DFT results

PET-OMat-S (machine-learned potential) run on WNa2O2F4 (C2/m, #12) finished: atomic volume = 16.5 Å^3/atom; vs observed: WNa2O2F4 (Pbcn): volume 13.99 Å³/atom (diffraction)
hybrid DFT (HSE06) run on ordered Ti3Mo0.5W0.5Ge2 (C2/m, #12) finished: electronic DOS in a window of about ±0.4 eV centered on the Fermi energy = 0.556 states/eV per atom
hybrid DFT (HSE06) run on ordered Ga0.75Al0.25As0.5Sb0.5 (R3m, #160) finished: calculated band gap = 0.30 eV
rev-vdW-DF2 run on Sb4Se3 (R-3m), -2% uniaxial strain along [1-100] (remark: without LO-TO splitting) finished: highest optical phonon frequency at Γ = 189 cm-1
PBEsol+DMFT run on CuO (P42/mmc, #131), -1.2% uniaxial strain along [001] finished: calculated band gap = 2.32 eV
hybrid DFT (HSE06) run on Al2Zn4TiSc (P4/mmm, #123) finished: heat of formation = -0.16 eV atom⁻¹
LAK run on PtTi2Si2 (Immm, #71) finished: atomic volume = 15.1 Å^3/atom
MACE-MPA-0 (machine-learned potential) run on MoVF6 (R-3, #148), +2.25% uniaxial strain along [11-20], other dimensions held (remark: without LO-TO splitting) finished: highest optical phonon frequency at Γ = 533 cm-1
hybrid DFT (HSE06) run on Bi4O7 (P-1), -2% biaxial strain in the (001) plane finished: calculated band gap = 2.18 eV; vs observed: unstrained Bi4O7 (P-1): band gap 1.82 eV (powder, UV-vis diffuse reflectance)
HISS run on ordered Ge0.1Sn0.9 (R3m, #160), +1.5% biaxial strain in the (0001) plane finished: electronic DOS in a window of about ±0.2 eV centered on the Fermi energy = 0.038 states/eV per atom, strain energy = 5.167 meV per atom, average of the two in-plane principal stresses (tension taken as positive) = 1.626 GPa
hybrid DFT (HSE06) run on AlPSe4 (I-4, #82), on the lattice of AlPS4 finished: calculated band gap = 1.65 eV
HLE17 run on Sn4P7N (R3, #146) finished: electronic DOS in a window of about ±0.4 eV centered on the Fermi energy = 0.256 states/eV per atom
DFT (PBEsol) run on MgLiCuSnS4 (I-4), +3% biaxial strain in the (001) plane (remark: without LO-TO splitting) finished: highest optical phonon frequency at Γ = 375 cm-1
DFT (r2SCAN) run on In2Ni3PdZr2 (P-4m2, #115) finished: atomic volume = 16.1 Å^3/atom
MACE-MPA-0 (machine-learned potential) run on Mo2Zr3TiC3 (P3m1, #156) finished: lowest optical phonon frequency at Γ (imaginary shown as negative) = 30.91 cm-1
DFT (PBEsol) run on ordered BaSrTiTe3.5Se0.5 (P1, #1), at 6 GPa (remark: without LO-TO splitting) finished: highest optical phonon frequency at Γ = 364 cm-1
DFT (PBEsol) run on Ga4BP5 (I-4m2, #119) finished: atomic volume = 18.2 Å^3/atom
hybrid DFT (HSE06) run on RbGeH2 (C2, #5) finished: aggregate shear-wave velocity VS = 1.048 km s⁻¹, θD from the mean sound velocity = 119.3 K
DFT (LDA) run on Sc3In3AlN7 (R3m) finished: mh* (harmonic average over directions) = 0.520 m0
SG4 run on Pd3ScMg2 (P4/mmm, #123) finished: atomic volume = 16.3 Å^3/atom
r2SCAN+rVV10 run on Mo3TiS6Te2 (P3m1, #156) (remark: doubtful: it includes the strain energy of another functional's geometry) finished: heat of formation = -0.91 eV atom⁻¹
DFT (PBEsol) run on TaSbO5 (P4/n, #85) (remark: doubtful: two programs disagree under PBEsol) finished: extraordinary minus ordinary refractive index = 0.044
hybrid DFT (HSE06) run on Hf2PbSrO6 (Imm2, #44), -1% uniaxial strain along [001] finished: calculated smallest direct gap = 4.822 eV
r2SCAN+rVV10 run on GeTe (Cmc21) finished: ρ = 5.384 g/cm³, average nearest-neighbor distance = 2.559 Å, lattice constant a = 3.943 Å, unit-cell edge length c = 4.254 Å, Ge-site bond length averaged over the 4 nearest neighbours = 2.559 Å; vs observed: GeTe (rhombohedral, low-temperature, R3m): density 6.2 g/cm³ (experimental density)
evGW0@r2SCAN run on Ga2MgSiN4 (I-42m, #121), at 3 GPa finished: calculated band gap = 4.93 eV
DFT (r2SCAN) run on Mg2CdRbCsO4 (Cm, #8) finished: heat of formation = -1.91 eV atom⁻¹
MS2 run on RhAsSe (P213, #198), on the lattice of RhAsTe finished: calculated smallest direct gap = 1.446 eV
DFT (r2SCAN) run on Sc2ZrAlN (P4/mmm) finished: room-temperature resistivity = 25.8 micro-ohm cm
PET-MAD-S 1.6 (machine-learned potential) run on LaCuAl6 (P4/mmm) finished: B0 = 81 GPa
DFT (PBEsol) run on ordered CdS0.375Se0.125Te0.5 (P3m1, #156) (remark: without LO-TO splitting) finished: highest optical phonon frequency at Γ = 275 cm-1
PET-OMAD-S (machine-learned potential) run on Ga2AlPN2 (Imm2) finished: B0 = 136 GPa
PET-MAD-S 1.6 (machine-learned potential) run on Al2InN3 (I-4m2, #119), -1.5% uniaxial strain along [110] finished: atomic volume = 11.9 Å^3/atom